Simulation summary

| compound | space group | system | method | remark | result | observed |
|---|---|---|---|---|---|---|
| cubic Ru3 Sn7 | Im-3m, no. 229 | Si_Sn center (7-fold site), 1 in 28 | HSE06 hybrid DFT | doubtful: the cell isn't fully relaxed | energy of substitution 0.06 eV | - |
| MgZr3 | Pmmn | (100) surface, 10.3 Å film | HSE06 hybrid DFT | - | work function φ 4.09 eV | - |
| tetragonal Al2 In3 Sb5 | I-4m2, no. 119 | neutral Vac_In center (site 1 of 2), 30-atom cell, from the pure elements | DFT-LDA | doubtful: it includes the strain energy of another functional's geometry | defect formation enthalpy ΔH_f 2.71 eV | - |
| tetragonal Mg2 Mo1 Pd9 | P4/mmm, no. 123 | neutral Vac_Mo center, 48-atom cell | r2SCAN meta-GGA | - | mean outward relaxation of the nearest neighbours around the defect 0.014 Å; largest atomic shift in the host crystal 0.053 Å | - |
| Ga6P2AsSb3 | P3m1 | Se substituting for Sb (site 2 of 3), 1 in 9 | BEEF-vdW | doubtful | energy of substitution -0.46 eV | - |
| tetragonal As2 Co1 La1 | P4/nmm, no. 129 | neutral Vac_La center, 32-atom cell | r2SCAN meta-GGA | - | mean outward relaxation of the nearest neighbours around the defect -0.054 Å; largest atomic shift in the host crystal 0.203 Å | - |
| monoclinic In2 Se1 Te1 | Cm, no. 8 | - | rVV10 | doubtful: it relaxed to a cell whose proportions differ from the given one's by over 8% | volume per atom 31.0 Å^3/atom | - |
| CdZn3Se2Te2 | P3m1 | (11-20) surface, 6.3 Å film | HISS | - | calculated direct gap E_g,dir 3.087 eV | - |
| Te4 V1 Zr1 | - | neutral Va_Zr center in a sheet, 36-atom cell | r2SCAN meta-GGA | - | work function φ 5.31 eV | - |
| monoclinic Ge1 O6 Si2 | Cm, no. 8 | - | r2SCAN meta-GGA | - | Θ_D (elastic) 866.4 K | - |
| tetragonal Co2 Ge2 Pd1 Pt1 | P4mm, no. 99 | neutral Co_Pt center, 24-atom cell, from the pure elements | HSE06 hybrid DFT | doubtful: it includes the strain energy of another functional's geometry | defect formation enthalpy ΔH_f 0.83 eV | - |
| monoclinic O6 Pb1 Sn1 Sr2 (010) surface | P2_1/c, no. 14 | 5.9 Å film | DFT (PBEsol) | - | E_vac − E_CBM 3.99 eV | - |
| monoclinic Ag2 Au4 Cd2 Li1 | Cm, no. 8 | - | r2SCAN meta-GGA | - | density of states N(E) averaged over approximately E_F ± 0.4 eV 0.258 states/eV per atom; E_mix (ref. Au4Ag2Li3 and Au4Ag2Cd3, both C2/m) -10.21 meV per atom | - |
| melilite-type Be2Y2SiO7 | - | - | r2SCAN+D3(BJ) | - | volume per atom 10.4 Å^3/atom | volume 10.50 Å³/atom (diffraction) |
| orthorhombic Ga4 Sc1 Zr1 | Imm2, no. 44 | - | HISS | - | density of states N(E) averaged over approximately E_F ± 0.4 eV 0.299 states/eV per atom | - |
| monoclinic lutetium orthovanadate (001) surface | P2/c, no. 13 | 7.6 Å film | DFT (PBEsol) | - | mean NN distance 1.814 Å; slab thickness between the outermost nuclei 7.060 Å; minimum nearest-neighbour distance 1.690 Å | - |
| hexagonal N1 V2 Zn1 (10-10) surface | P6_3/mmc, no. 194 | 12.4 Å film | BEEF-vdW | - | density of states N(E) averaged over approximately E_F ± 0.2 eV 0.656 states/eV per atom | - |
| monoclinic Al1 Ga3 Se1 Te5 | Cm, no. 8 | As_Te center (site 2 of 5), 1 in 15 | r2SCAN meta-GGA | - | cell parameter a 13.79 Å; cell length b 4.096 Å; cell length c 12.15 Å; avg. dopant–NN distance (3 neighbors) 2.431 Å; volumetric strain based on volume per atom -1.806 % | - |
| orthorhombic Au3 Zn13 | Amm2, no. 38 | neutral N_i center, 32-atom cell | r2SCAN meta-GGA | - | density of states N(E) averaged over approximately E_F ± 0.4 eV 0.249 states/eV per atom | - |
| tetragonal In2 Ni3 Pd1 Zr2 | P-4m2, no. 115 | Hf_Zr center, 1 in 8 | r2SCAN meta-GGA | - | density of states N(E) averaged over approximately E_F ± 0.4 eV 0.665 states/eV per atom | - |
| monoclinic Co3 Ga2 Ge1 Sn1 | C2/c, no. 15 | - | HISS | - | density of states N(E) averaged over approximately E_F ± 0.4 eV 0.186 states/eV per atom; spin polarisation of the electronic states near the Fermi level -5.22 %; largest atomic spin magnetic moment 1.210 μB | - |
| cubic F6 Na1 Rb2 Ru1 | Fm-3m, no. 225 | neutral Vac_F center, 30-atom cell | r2SCAN meta-GGA | - | density of states N(E) averaged over approximately E_F ± 0.4 eV 0.265 states/eV per atom; spin polarisation of the electronic states near the Fermi level -94.54 %; net spin magnetisation per cell 4 μB; largest atomic spin magnetic moment 1.391 μB | - |
| orthorhombic Br3 Pb1 Tl1 (110) surface | Cmcm, no. 63 | 12.4 Å film | HSE06 hybrid DFT | - | mean NN distance 2.977 Å; slab thickness between the outermost nuclei 11.16 Å; minimum nearest-neighbour distance 2.804 Å | - |
| zinc-blende BeSe | F-43m | Bi substituting for Be, 1 in 27 | OFR2 | doubtful: it includes the strain energy of another functional's geometry | energy of substitution 4.97 eV | - |